Simulation summary

When unstrained SiC (3-layer polytype, F-43m) is measured, the highest zone-centre phonon is 795 cm⁻¹ (Raman). When 4H-SiC (space group P63mc) (-3% uniaxial strain along [0001]) is calculated with PBEsol (remark: without LO-TO splitting), the highest optical phonon frequency at Γ is 951 1/cm.

When Ag3 In4 Sn1 (space group Pm) (-1% uniaxial strain along [001]) is calculated with MACE-MPA-0 (machine-learned potential), the volume per atom is 23.6 Å^3/atom.

We ran SevenNet-l3i5 (machine-learned potential) on Ga1 N2 Y1 (space group P3m1) (on the lattice of InGaN2) and found that its elastic stiffness c11 is 217.6 GPa, its elastic stiffness c12 is 119.8 GPa, its elastic stiffness c13 is 146.9 GPa, its elastic stiffness c33 is 262.2 GPa and its elastic stiffness c44 is -2.45 GPa.

When TaMo2GeSi5 (space group Cm) is calculated with r2SCAN, the ΔHf is -0.35 eV/atom.

We ran HSEsol on MnPTe3 (space group C2/m) and found that its magnetic moment is 0.93 μ_B/atom.

We ran PBEsol on Ge1 In1 Sc1 Se4 (space group I-4m2) (-3% uniaxial strain along [001], other dimensions held) and found that its DOS near EF (about ±0.2 eV) is 0.191 states/eV per atom, its strain-induced change in total energy is 8.687 meV per atom and its σ (uniaxial, tension positive) is -4.035 GPa.

When As1 Hg2 Mg1 P1 (space group P3m1) is calculated with PBEsol, the ΔHf is -0.02 eV/atom.

We ran PBE on N4 Nb2 Ta1 Zr1 (space group P2/m) (at 2.5 GPa) and found that its DOS near EF (about ±0.2 eV) is 0.414 states/eV per atom.

We ran PET-OMat-S (machine-learned potential) on N8 Nb5 Ta3 (space group P3m1) (remark: without LO-TO splitting) and found that its highest optical phonon frequency at Γ is 649 1/cm.

We ran LDA on Cs1 Li1 O6 Ta2 (space group Fm-3m) (remark: doubtful) and found that its hole effective mass (harmonic mean over directions) is 1.512 mₑ.

We ran PBEsol on Au5Ag6In3 (space group P3m1) (-1.5% biaxial strain in the (0001) plane) and found that its ε⊥ (normal to the (0001) plane) is 1.631 %.

When Bi3 In5 (space group I4/mcm) (-0.75% uniaxial strain along [110]) is calculated with SevenNet-0 (machine-learned potential), the volume per atom is 29.9 Å^3/atom.

When Al1 In1 N3 Y1 (space group C2/m) is calculated with PET-OMAD-S (machine-learned potential), the GH is 101.5 GPa, the Young's modulus (Voigt–Reuss–Hill average) is 254.4 GPa, the νH is 0.253, the longitudinal sound speed in the polycrystalline material is 6.967 km/s, the polycrystalline transverse sound velocity is 4.009 km/s and the elastic-constant Debye temperature TD is 579.8 K.

We ran PBEsol on Hf1 O8 Si1 Zr2 (space group P-4m2) (on the lattice of HfZr2TiO8) and found that its CBM effective mass is 0.36 mₑ.

We ran Stillinger-Weber (force field) on Zn5SSe2Te2 (space group R3m) and found that its bulk modulus B0 is 87 GPa.

We ran GLLB-SC on C2 K2 Pt1 (space group P-3m1) (+1% biaxial strain in the (0001) plane) (remark: doubtful: the differences between the cells may be largely numerical noise or rounding) and found that its hole effective mass (harmonic mean over directions) is 0.576 mₑ.